{"formula": "Cs2Hg3Sn2", "sg": "#199", "xc": "r²SCAN", "net spin moment [μ_B/atom]": 0.00}
{"formula": "full-Heusler NiRh2Sn", "xc": "r²SCAN", "D_calc [g cm⁻³]": 11.00, "cohesive energy per atom [eV per atom]": 4.97}
{"formula": "K2NiP2", "sg": "Pnma", "xc": "r²SCAN", "formation enthalpy [eV per atom]": -0.57}
{"formula": "Tl2MnCr2O6", "sg": "C2/c", "xc": "r2SCAN+rVV10", "formation enthalpy [eV per atom]": -1.91}
{"formula": "H-LaBO3", "sg": "P21/m", "measured": "volume = 12.86 Å³/atom (diffraction)", "xc": "r2SCANh", "mean atomic volume [Å^3/atom]": 12.8}
{"formula": "PbLuAuSe3", "sg": "Cmcm", "xc": "rev-vdW-DF2", "D_calc [g cm⁻³]": 8.45, "signed distance to the hull of all other phases (positive above) [meV atom⁻¹]": 54}
{"formula": "SrLu2O4", "sg": "Cmcm", "xc": "r²SCAN", "formation enthalpy [eV per atom]": -3.60}
{"formula": "Bi6LiMn6", "sg": "#189", "xc": "r²SCAN", "calculated band gap [eV]": 0.00}
{"formula": "NaScSe2", "sg": "#11", "xc": "r²SCAN", "remark": "the crystal is unstable", "reaction energy for release of solid selenium [eV per Se atom]": 3.43}
{"formula": "BiBrCaO2", "sg": "#11", "xc": "HSEsol", "formation enthalpy [eV per atom]": -2.03}
{"formula": "CsIClF3", "sg": "Immm", "xc": "r2SCAN+rVV10", "D_calc [g cm⁻³]": 4.07, "cohesive energy per atom [eV per atom]": 2.86}
{"formula": "CsCd2TlP2", "sg": "P4/nmm", "xc": "r2SCAN+rVV10", "net spin moment [μ_B/atom]": 0.00}